{"compound": "GeSi4C4Sn", "space_group": "I-4", "system": "[001] axis strained uniaxially by -0.75%", "method": "DFT-r2SCAN", "volume per atom [Å³ per atom]": 13.1}
{"compound": "Al6As5Sb", "space_group": "C222", "system": "at 1 GPa", "method": "GFN1-xTB (tight binding)", "volume per atom [Å³ per atom]": 22.0}
{"compound": "NaBa2O6I", "space_group": "Fm-3m", "method": "MACE-MPA-0 (machine-learned potential)", "volume per atom [Å³ per atom]": 15.2}
{"compound": "aluminum oxychloride (AlOCl)", "space_group": "Pmmn", "method": "PET-OMat-S+D3(BJ) (machine-learned potential)", "volume per atom [Å³ per atom]": 14.9, "measured": "volume 16.71 Å³/atom (diffraction)"}
{"compound": "rhombohedral barium titanate", "space_group": "R3m", "system": "(11-20)-plane biaxial strain: -0.8%", "method": "rigid-ion Morse (force field)", "remark": "doubtful", "volume per atom [Å³ per atom]": 12.7, "measured": "unstrained BaTiO3 (R3m): volume 12.84 Å³/atom (diffraction)"}
{"compound": "Sn7Ge4Si", "space_group": "P3m1", "system": "(0001)-plane biaxial strain: +0.8%", "method": "MACE-MPA-0 (machine-learned potential)", "volume per atom [Å³ per atom]": 30.0}
{"compound": "RuNi2Cu", "space_group": "P-6m2", "system": "(11-20)-plane biaxial strain: +1%", "method": "HSE03", "volume per atom [Å³ per atom]": 11.9}
{"compound": "TiTaB2", "space_group": "Amm2", "method": "vdW-DF-cx", "volume per atom [Å³ per atom]": 10.8}
{"compound": "CsKTlTaSe4", "space_group": "I222", "method": "DFT-HSE06", "volume per atom [Å³ per atom]": 36.0}
{"compound": "Cs2H4AsP", "space_group": "Imm2", "method": "PET-OMat-S+D3(BJ) (machine-learned potential)", "volume per atom [Å³ per atom]": 22.3}
{"compound": "Lu2BiSbO8", "space_group": "C2", "method": "DFT-PBEsol", "volume per atom [Å³ per atom]": 12.3}
{"compound": "SiSe2F5", "space_group": "C2/m", "method": "HSE06+D3(BJ)", "volume per atom [Å³ per atom]": 15.7}
{"compound": "CsZnAs", "space_group": "Cmcm", "method": "DFT-HSE06", "volume per atom [Å³ per atom]": 31.3}
{"compound": "AgNi2AlO4", "space_group": "I-42m", "method": "BEEF-vdW", "volume per atom [Å³ per atom]": 12.3}
{"compound": "Ti4ZnAlN2", "space_group": "P-6m2", "method": "DFT (LDA)", "volume per atom [Å³ per atom]": 12.5}
{"compound": "Zr3MnO", "space_group": "Pm-3m", "method": "DFT-PBEsol", "volume per atom [Å³ per atom]": 16.8}
{"compound": "In3Ge2Bi2", "space_group": "C2/m", "method": "OFR2", "volume per atom [Å³ per atom]": 26.9}
{"compound": "Gd2S3-type scandium oxide", "method": "AM05", "volume per atom [Å³ per atom]": 10.2, "measured": "Sc2O3 (Ia-3): volume 11.96 Å³/atom (diffraction)"}
{"compound": "Ba2CuAgO8", "space_group": "P1", "method": "LDA+U", "remark": "doubtful: it relaxed to a cell whose proportions differ from the given one's by over 8%", "volume per atom [Å³ per atom]": 14.1}
{"compound": "TiHfWC3", "space_group": "Imm2", "method": "AM05", "volume per atom [Å³ per atom]": 10.6}
{"compound": "A-type yttrium oxide", "space_group": "P-3m1", "method": "GAM", "volume per atom [Å³ per atom]": 14.0, "measured": "Y2O3 (Ia-3): volume 14.89 Å³/atom (diffraction)"}
{"compound": "33R-silicon carbide", "system": "(0001)-plane biaxial strain: +1.5%", "method": "SG4", "volume per atom [Å³ per atom]": 10.5, "measured": "unstrained SiC (P3m1): volume 10.34 Å³/atom (diffraction)"}
{"compound": "antiperovskite Sc3InN", "space_group": "Pm-3m", "system": "[110] axis strained uniaxially by -1.2%", "method": "PET-OMat-S (machine-learned potential)", "volume per atom [Å³ per atom]": 17.8, "measured": "unstrained Sc3InN (Pm-3m): volume 17.60 Å³/atom (diffraction)"}
{"compound": "CaRhGeSi2", "space_group": "I4mm", "method": "AM05", "volume per atom [Å³ per atom]": 17.6}